Computed values

With PBE, we obtain for beta-tridymite SiO<sub>2</sub> an effective mass of electrons of 0.59 m0. In the lab, SiO2 (amorphous) shows an electron mass of 0.5 m_e (film, tunnelling effective mass, thermally grown thin oxide, Fowler-Nordheim tunnelling).
Calculations on monoclinic Al<sub>2</sub>In<sub>2</sub>YN<sub>5</sub> [Cm, no. 8] with rev-vdW-DF2 yield an effective mass of electrons of 0.22 m0.
With LDA, we obtain for GeSi7 [Pmm2] (remark: doubtful) an effective mass of electrons of 0.33 m0.
With PBEsol, we obtain for GaAlIn2O6 [R3, rhombohedral] (sheared by +0.75% between the [1-100] and [0001] axes) an effective mass of electrons of 0.23 m0.
Calculations on rhombohedral Na<sub>2</sub>SiMoO<sub>6</sub> [R-3, no. 148] with PBEsol (remark: doubtful) yield an effective mass of electrons of 0.73 m0.
Calculations on defect chalcopyrite Ga<sub>2</sub>CdSe<sub>4</sub> (-0.5% isotropic strain within the (001) plane) with PBE yield an effective mass of electrons of 0.14 m0. Experiment gives unstrained Ga2CdSe4 (I-4) an electron mass of 0.14 m_e (single crystal, 13 K, analysis of measured exciton spectra).
Calculations on orthorhombic Sn<sub>2</sub>PbBaO<sub>6</sub> [Amm2, no. 38] with LAK yield an effective mass of electrons of 0.26 m0.
Calculations on trigonal ordered Cd<sub>0.5</sub>Zn<sub>0.5</sub>S [P3m1, no. 156] with WC yield an effective mass of electrons of 0.13 m0.